Calculated properties

In experiments on WP (Pnma) at ambient pressure, the volume is 14.39 Å³/atom (diffraction). With r2SCAN+rVV10, we obtain for WP in P-6m2 (at 10 GPa) a cell volume per atom of 13.9 A^3/atom.
With LAK, we obtain for PdAuSn2 in P-3m1 (+1% uniaxial strain along [0001]) a density of states within about 0.2 eV of the Fermi energy of 0.341 states/eV per atom, an average v<sub>F</sub> of 9.889 10⁵ m/s, an energy difference ΔE with respect to the unstrained lattice of 0.713 meV atom⁻¹ and a uniaxial stress (tension positive) of 0.951 GPa.
Calculations on trigonal NbMo<sub>2</sub> in P-3m1 with DFT (PBE) yield a lattice parameter a of 4.515 Å, a lattice constant c of 2.791 Å, a density of 9.598 g cm⁻³ and a mean nearest-neighbour distance of 2.763 Å.
In experiments on Ag2O (Pn-3m), the electron mass is 0.7 m_e. With r2SCAN meta-GGA, we obtain for cubic silver oxide in Pn-3m (remark: doubtful: the gap is so narrow that the bands may be inverted) an average electron effective mass of 0.52 m_0.
With DFT (PBEsol), we obtain for rhombohedral ordered Sn<sub>1.5</sub>Ge<sub>1.5</sub>N<sub>4</sub> in R-3m an average electron effective mass of 0.14 m_0.
With DFT (PBE), we obtain for orthorhombic GeSi<sub>2</sub>O<sub>6</sub> in C222 (+1.6% biaxial strain in the (001) plane, other dimensions held) a theoretical minimum direct band gap of 4.599 eV.
With DFT (PBEsol), we obtain for SrCaHf2O6 in P4/mmm a ΔH<sub>f</sub> of -3.31 eV per atom.
With DFT-LDA, we obtain for monoclinic ordered W<sub>0.5</sub>Mo<sub>0.5</sub>N in Cm a lattice parameter a of 9.807 Å, a b lattice parameter of 5.664 Å, a lattice constant c of 5.643 Å, a density of 13.04 g cm⁻³, a mean nearest-neighbour distance of 2.136 Å and a lattice parameter β (conventional cell) of 90.09 degrees.
When unstrained LiI (Fm-3m) is measured, the band gap is 6.0 eV. Calculations on LiI in Fm-3m (-2% biaxial strain in the (001) plane) with HSE06@PBE yield a theoretical energy gap of 5.20 eV.
Calculations on trigonal TlAlPAs in P3m1 with RPBE yield a cell volume per atom of 26.5 A^3/atom.
Calculations on orthorhombic W<sub>3</sub>Hf<sub>5</sub>Si<sub>6</sub>Ge<sub>2</sub> in Pmm2 (+2.4% uniaxial strain along [010], other dimensions held) with DFT (PBEsol) yield a mean nearest-neighbour distance of 2.669 Å, a minimum first-shell coordination distance d<sub>min</sub> of Ge of 2.629 Å and a longest center-to-vertex distance in the Ge coordination polyhedron of 3.209 Å.
Calculations on cubic TiPdAgSi in F-43m with DFT (PBE) yield a density of states within about 0.2 eV of the Fermi energy of 0.640 states/eV per atom and an average v<sub>F</sub> of 2.585 10⁵ m/s.
With PET-MAD-S 1.6 (machine-learned potential), we obtain for CoNiGeSi in P21 (+3% uniaxial strain along [010]) a cell volume per atom of 11.6 A^3/atom.
Calculations on orthorhombic BaTiO<sub>3</sub> (barium titanate) in Amm2 (+1% biaxial strain in the (100) plane) with rigid-ion Morse (force field) (remark: doubtful) yield an energy difference ΔE with respect to the unstrained lattice of 1.611 meV atom⁻¹ and an average in-plane stress (tensile positive) of 1.990 GPa.
Calculations on rhombohedral ordered Sn<sub>0.2</sub>Si<sub>0.8</sub>C in R3m with PET-MAD-S 1.6+D3(BJ) (machine-learned potential) (remark: without LO-TO splitting) yield a highest phonon wavenumber at q = 0 (without LO–TO splitting) of 944 cm-1.
With DFT (PBE), we obtain for trigonal PtPd<sub>2</sub> in P-3m1 a theoretical energy gap of 0.00 eV.